DFT results

WS₂, 2D form, double layer, 180° relative rotation, S facing a hollow of the other layer; HSE06; E_vac − E_CBM: 3.83 eV
WSe₂, 2D form, bilayer, one layer rotated by 180°, Se directly above Se; HSE06@PBE (remark: doubtful: the step to a band edge, which was taken from another method's bands, may not hold here); ionization energy: 5.30 eV
Cu6PdRhN2 [P4/mmm], 1 + 1 superlattice; r2SCAN (remark: doubtful); electronic DOS in a window of about ±0.4 eV centered on the Fermi energy: 0.397 states/eV per atom
ordered PtGe₀.₅Si₀.₅ [Pmc2₁]; r2SCAN; average volume per atom: 15.8 A^3/atom
InS, 2D form; PBE+D3(BJ); ionization energy: 6.40 eV
Zr3CN [R3m]; PET-OMat-S (machine-learned potential); Hill shear modulus: 88.28 GPa; isotropic Young's modulus in the Voigt–Reuss–Hill (VRH) scheme: 224.2 GPa; elastic stiffness constant C11: 327.0 GPa; elastic stiffness constant C12: 86.88 GPa; elastic stiffness constant C13: 80.91 GPa; elastic stiffness constant C33: 308.5 GPa
ordered In₀.₅Ga₀.₅Se, 2D form, double layer, 180° relative rotation, Se facing a hollow of the other layer; PBEsol+D3(BJ) (remark: doubtful); ionization energy: 5.56 eV
NbTaLiNaO₆ [R3], superlattice with a 2 + 2 repeat; PBE0@PBE; calculated band gap: 5.81 eV
Ag4TiSe4 [I-42m]; LDA; average volume per atom: 23.1 A^3/atom
Sn₄S₂SeTe [Pm]; PBEsol; average volume per atom: 26.3 A^3/atom
MoWTiHfSi₄ [Pmm2], superlattice with a 1 + 1 repeat; PBEsol; heat of formation: -0.38 eV/atom
Cu₃TeSe [Pmm2], superlattice with a 3 + 3 repeat; PBEsol; mean Se–neighbor distance (5 nearest neighbors): 2.479 Å
TiHfCN [Pm], superlattice with a 2 + 2 repeat; PET-OMat-S (machine-learned potential); heat of formation: -1.37 eV/atom
TaN [P6̄2m]; PET-OMat-S (machine-learned potential); average volume per atom: 11.6 A^3/atom; vs experiment: volume = 11.34 Å³/atom (diffraction)
Mo₂Re₂S₂Se₅Te [P3m1], superlattice with a 4 + 4 repeat; PBE+D3(BJ); heat of formation: -0.42 eV/atom
Ga2Al2SiCO2 [P3m1], 1 + 1 superlattice; PW91; electronic DOS in a window of about ±0.4 eV centered on the Fermi energy: 0.257 states/eV per atom